DFT results

PET-OMAD-S (machine-learned potential) gives orthorhombic Ag3 Pd5 (No. 65) a V/N of 15 Å³/atom.
DFT (r2SCAN) predicts that triclinic Cu2 S3 Se1 Si1 Sr1 (No. 1) has a V/N of 21 Å³/atom.
HSE06+D3(BJ) predicts that tetragonal Hf3 Se2 (No. 139) (ε_[110] = +0.5%, uniaxial) has a V/N of 20 Å³/atom.
DFT-LDA gives monoclinic ordered Pt₃Si₀.₅Ge₁.₅ (No. 12) (ε_[100] = +1.6%, uniaxial) a V/N of 16 Å³/atom.
DFT (PBEsol) predicts that rhombohedral Na1 P1 Sn1 (No. 160) has a V/N of 25 Å³/atom.
DFT (PBEsol) gives monoclinic Ac1 In1 Te2 (No. 11) a V/N of 33 Å³/atom.
DFT (r2SCAN) gives tetragonal Cl4 Fr5 H1 (No. 87) a V/N of 44 Å³/atom.
rVV10 gives hexagonal Se1 Sn1 Te1 Zn1 (No. 186) a V/N of 31 Å³/atom.
Measurements on IrSe2 (Pnma) find a volume of 19.35 Å³/atom (diffraction). DFT (r2SCAN) gives tetragonal iridium diselenide (IrSe₂) (No. 136) a V/N of 21 Å³/atom.
As measured, InSb (F-43m) has a volume of 33.98 Å³/atom (diffraction). r²SCAN+D4+SOC predicts that wurtzite indium(III) antimonide has a V/N of 35 Å³/atom.
LAK predicts that tetragonal ordered Sn₀.₇₅Si₀.₂₅ (No. 115) has a V/N of 33 Å³/atom.
EAM (force field) predicts that trigonal Co9 Ta2 Ti1 (No. 164) has a V/N of 12 Å³/atom.
DFT-LDA gives MgAgZn (Imma) a V/N of 16 Å³/atom.
DFT-LDA predicts that orthorhombic Nb2 Pd1 (No. 69) (under biaxial strain of +0.5% in the (100) plane) has a V/N of 16 Å³/atom.
DFT (PBEsol) predicts that In2GaN3 (P3m1) has a V/N of 14 Å³/atom.
DFT (PBEsol) predicts that cubic As1 Ba2 S6 Sc1 (No. 225) has a V/N of 23 Å³/atom.
hybrid DFT (HSE06) predicts that hexagonal Ba1 Pd1 Sn1 (No. 194) has a V/N of 31 Å³/atom.
HSE12s gives orthorhombic As2 B3 In1 Sb2 (No. 38) a V/N of 19 Å³/atom.
DFT (r2SCAN) gives monoclinic C1 Ge3 Pb2 Si2 (No. 8) a V/N of 23 Å³/atom.
hybrid DFT (HSE06) gives tetragonal Al2 Ga2 Mg1 (No. 139) a V/N of 19 Å³/atom.
rSCAN gives tetragonal Mo1 Ru3 Si2 (No. 123) a V/N of 13 Å³/atom.
Experiment gives unstrained BaZrO3 (Pm-3m) a volume of 14.73 Å³/atom (diffraction). DFT (PBEsol) gives cubic perovskite BZO (ε_[001] = -2%, uniaxial) a V/N of 14 Å³/atom.
WC gives tetragonal Ga1 In1 Se4 Zn1 (No. 82) a V/N of 25 Å³/atom.
DFT-LDA gives orthorhombic Br1 Te1 Y1 (No. 59) (under biaxial strain of +1% in the (001) plane) a V/N of 33 Å³/atom.